Simulation summary

Task: estimate the Stillinger-Weber (force field) result for trigonal Cd₃HgS₃Te (P3m1).
Answer: bulk modulus K 57 GPa

Q: What does PBEsol give for rhombohedral Cd₂Zn₃SSe₄ (R3m) (under biaxial strain of -4.5% in the (112̄0) plane, other dimensions fixed)?
A: The calculated bandgap energy is 0.94 eV.

Q: What does MACE-MPA-0 (machine-learned potential) give for orthorhombic gallium tantalate (Cmmm)?
A: The formation energy per atom is -2.57 eV per atom.

Q: What does r2SCAN give for cubic CaMgZnAl (F4̄3m) (at 6 GPa)?
A: The density of states within about 0.2 eV of the Fermi energy is 0.259 states/eV per atom and the mean carrier speed at the Fermi energy is 10.21 10⁵ m/s.

Q: What does TM give for tetragonal La₂N (P4/mmm)?
A: The atomic volume is 23.8 A^3/atom.

Q: What does LDA give for monoclinic AlGa₂P₂Sb (Cm) (-2% biaxial strain parallel to (100))?
A: The elastic strain energy is 9.135 meV per atom and the mean biaxial stress (tension positive) is -3.362 GPa.

Task: estimate the PET-OMAD-S (machine-learned potential) result for tetragonal In₄PBi₂Sb (P4̄m2).
Answer: elastic stiffness constant C44 23.22 GPa, isotropic Poisson ratio (VRH) 0.319, isotropic aggregate VP 3.171 km s⁻¹, aggregate shear-wave velocity VS 1.634 km s⁻¹ and Debye temperature derived from elastic moduli 168.8 K

Task: estimate the PBEsol result for SrCu4As2 (R-3m).
Answer: density of states within about 0.2 eV of the Fermi energy 0.248 states/eV per atom

Q: What does PBEsol give for hexagonal KCuSe (P6̄m2)?
A: The calculated minimum vertical band gap is 0.277 eV.

Q: What does LDA give for hexagonal LaTeF (P6̄m2)?
A: The formation energy per atom is -2.88 eV per atom.

Q: What does optB88-vdW give for rhombohedral Mn₂CoMoO₆ (R3) (remark: doubtful: it includes the strain energy of another functional's geometry)?
A: The formation energy per atom is -1.74 eV per atom.

Task: estimate the r2SCAN+SOC result for K2HgBr3Cl (Cm).
Answer: atomic volume 33.0 A^3/atom

Q: What does PET-OMat-S (machine-learned potential) give for orthorhombic MnRh (Pmma)?
A: The atomic volume is 12.3 A^3/atom.
When MnRh (Pm-3m) is measured, the volume is 14.20 Å³/atom (diffraction).

Q: What does r2SCAN give for tetragonal TiHg (P4/nmm)?
A: The atomic volume is 19.0 A^3/atom.
When TiHg (P4/mmm) is measured, the volume is 18.29 Å³/atom (diffraction).

Task: estimate the SCAN+rVV10 result for trigonal LiTlS (P3m1).
Answer: electron effective mass 0.45 m0

Task: estimate the r2SCAN result for tetragonal In₅PAs₄ (I4̄) (remark: doubtful: the gap is so narrow that the bands may be inverted).
Answer: electron effective mass 0.02 m0